{"compound": "Ni3AlSn2", "space_group": "P4/mmm, #123", "system": "at 2.5 GPa", "method": "DFT-PBEsol", "reflectance at 589 nm [%]": 54.31, "refractive index at 589 nm": 2.535, "extinction coefficient at 589 nm": 3.114, "refractive index at 193 nm": 1.232, "extinction coefficient at 193 nm": 2.679}
{"compound": "CsKSF6", "space_group": "P312, #149", "method": "DFT-PBEsol", "median energy of the optical transitions [eV]": 8.310}
{"compound": "TiAgAl3", "space_group": "P3m1", "system": "at 5 GPa", "method": "WC", "density of states within about 0.2 eV of the Fermi level [states/eV per atom]": 0.615}
{"compound": "Ag5PO4Te", "space_group": "P4/nmm, #129", "method": "DFT-PBEsol", "calculated smallest direct gap [eV]": 0.705}
{"compound": "Ti3MnPd4", "space_group": "P4/mmm, #123", "method": "DFT (r2SCAN)", "energy of formation [eV/atom]": -0.5}
{"compound": "Heusler Co2FeIn", "space_group": "Fm-3m", "method": "hybrid DFT (HSE06)", "volume [Å³/atom]": 14, "measured": "volume = 11.67 Å³/atom (diffraction)"}
{"compound": "GeBiSbSe4", "space_group": "Pm, #6", "system": "Pm-ordered, unlike-pair fraction 56%", "method": "hybrid DFT (HSE06)", "calculated band gap [eV]": 0.4}
{"compound": "CsHP2MoO9", "space_group": "P2_1/c, #14", "method": "hybrid DFT (HSE06)", "energy of formation [eV/atom]": -2.1}
{"compound": "LiLa2AuO2Se2", "space_group": "P-4m2, #115", "method": "MACE-MPA-0+D3(BJ) (machine-learned potential)", "energy of formation [eV/atom]": -2.3}
{"compound": "Zr2HfWN4", "space_group": "C2/m", "method": "DFT-PBEsol", "energy of formation [eV/atom]": -1.5}
{"compound": "Ni2PdSn2", "space_group": "P3m1", "system": "+0.5% biaxial strain in the (0001) plane", "method": "MVS", "density of states within about 0.2 eV of the Fermi level [states/eV per atom]": 0.440}
{"compound": "Sc6In2CN", "space_group": "P4/mmm, #123", "method": "DFT-PBEsol", "elastic constant C33 [GPa]": 234.0, "elastic constant C44 [GPa]": 86.48, "Poisson's ratio (Hill average)": 0.182, "longitudinal speed of sound in a polycrystal [km/s]": 6.820, "transverse speed of sound in a polycrystal [km/s]": 4.253, "elastic Debye temperature [K]": 534.7}
{"compound": "Cs4RuO4", "space_group": "C2/m, #12", "method": "hybrid DFT (HSE06)", "largest spin moment on one atom [μB]": 1.379}
{"compound": "MgZr2Pt9", "space_group": "P4/mmm, #123", "system": "+2% biaxial strain parallel to (110)", "method": "DFT (r2SCAN)", "lattice constant a [Å]": 4.012, "lattice constant c [Å]": 12.15, "density [g/cm³]": 16.68, "mean distance to the nearest neighbour [Å]": 2.787, "shortest distance from Zr to its first shell of neighbours [Å]": 2.788, "longest distance from Zr to its first shell of neighbours [Å]": 2.905}
{"compound": "ZnAs2F12", "space_group": "P-1", "system": "at 4.5 GPa", "method": "r2SCAN+D3(BJ)", "volume [Å³/atom]": 11}
{"compound": "TaVNi6", "space_group": "Pmm2, #25", "method": "DFT-PBEsol", "volume [Å³/atom]": 11}
{"compound": "ordered Hf0.25Zr0.25Ti0.5PdCuAl", "space_group": "I-42m, #121", "method": "TASK", "density of states within about 0.4 eV of the Fermi level [states/eV per atom]": 0.397}
{"compound": "Cu2InSn", "space_group": "Pmmn, #59", "system": "Pmmn before relaxation", "method": "DFT-PBEsol", "bulk modulus [GPa]": 92}
{"compound": "Nb2ReTe6", "space_group": "C2/m, #12", "method": "rev-vdW-DF2", "density of states within about 0.2 eV of the Fermi level [states/eV per atom]": 0.372}
{"compound": "Nb2MoNi", "space_group": "Fm-3m, #225", "method": "DFT (r2SCAN)", "Poisson's ratio (Hill average)": 0.366, "longitudinal speed of sound in a polycrystal [km/s]": 5.666, "transverse speed of sound in a polycrystal [km/s]": 2.605, "elastic Debye temperature [K]": 349.5}
{"compound": "Ca3PBrCl2", "space_group": "P4/mmm, #123", "method": "WC", "volume [Å³/atom]": 26}
{"compound": "Ti3Cu2Al4", "space_group": "C2/m, #12", "method": "vdW-DF-cx", "density of states within about 0.2 eV of the Fermi level [states/eV per atom]": 0.617}
{"compound": "lanthanum vanadate", "space_group": "I4_1/a, #88", "method": "hybrid DFT (HSE06)", "volume [Å³/atom]": 13, "measured": "LaVO4 (P21/c): volume = 13.91 Å³/atom (diffraction)"}
{"compound": "Ir4AgCu", "space_group": "Amm2, #38", "system": "uniaxial strain ε = -2.4% along [010]", "method": "MACE-MPA-0 (machine-learned potential)", "volume [Å³/atom]": 14}